{"formula": "trigonal Ti₃CN₂", "sg": "P3̄m1, trigonal", "xc": "LDA", "volume per atom [Å^3/atom]": 9.3}
{"formula": "Sr2LuNbO6", "sg": "Amm2", "xc": "MACE-MPA-0 (machine-learned potential)", "volume per atom [Å^3/atom]": 15.0}
{"formula": "tetragonal NiCo₃Ru₄", "sg": "P4/mmm, tetragonal", "xc": "GGA-PBE", "volume per atom [Å^3/atom]": 12.5}
{"formula": "tetragonal Ga₂Ca₃O₅Cl₂", "sg": "I4/mmm, tetragonal", "case": "+2% uniaxial strain along [110]", "xc": "PBE+D3(BJ)", "volume per atom [Å^3/atom]": 14.3}
{"formula": "BaCoSO", "sg": "Cmcm", "case": "+1% biaxial strain in the (100) plane", "xc": "PET-OMat-S (machine-learned potential)", "volume per atom [Å^3/atom]": 20.5}
{"formula": "trigonal Ge₃C", "sg": "P3m1, trigonal", "xc": "GFN1-xTB (tight binding)", "volume per atom [Å^3/atom]": 19.4}
{"formula": "CaRuO3", "sg": "I4/mcm", "xc": "SevenNet-l3i5 (machine-learned potential)", "volume per atom [Å^3/atom]": 11.8, "lab value": "CaRuO3 (Pnma): volume 11.29 Å³/atom (diffraction)"}
{"formula": "monoclinic MnTlGe₂O₆", "sg": "C2/c, monoclinic", "xc": "PBE+U", "volume per atom [Å^3/atom]": 13.8}
{"formula": "orthorhombic Ga₂Tl₂SeTe₃", "sg": "Fmm2, orthorhombic", "xc": "GGA-PBEsol", "volume per atom [Å^3/atom]": 28.4}
{"formula": "tetragonal Ti₂ZnCaO₆", "sg": "P4/mmm, tetragonal", "xc": "GGA-PBE", "volume per atom [Å^3/atom]": 11.6}
{"formula": "monoclinic AlGaO₃", "sg": "Cm, monoclinic", "case": "+2% biaxial strain in the (100) plane", "xc": "GGA-PBEsol", "volume per atom [Å^3/atom]": 10.2}
{"formula": "hexagonal Al₂Ni₂Si", "sg": "P6₃/mmc, hexagonal", "xc": "GGA-PBE", "volume per atom [Å^3/atom]": 14.2}
{"formula": "orthorhombic gallium(III) antimonide (GaSb)", "sg": "Cmcm, orthorhombic", "case": "at 2 GPa", "xc": "PET-OMAD-S (machine-learned potential)", "volume per atom [Å^3/atom]": 22.0}
{"formula": "TiCo2Al2", "sg": "I4mm", "case": "-1% uniaxial strain along [100]", "xc": "GGA-PBEsol", "volume per atom [Å^3/atom]": 12.4}
{"formula": "cubic stannic oxide (SnO₂)", "sg": "Fd3̄m, cubic", "xc": "GGA-PBEsol", "volume per atom [Å^3/atom]": 28.8, "lab value": "SnO2 (P42/mnm): volume 11.92 Å³/atom (diffraction)"}
{"formula": "trigonal MoCr₂ZrN₄", "sg": "P3m1, trigonal", "case": "P3m1 order with 6% unlike pairs", "xc": "GGA-PBEsol", "remark": "doubtful: the run may have ended in a false, metastable or unconverged electronic or spin state", "volume per atom [Å^3/atom]": 9.3}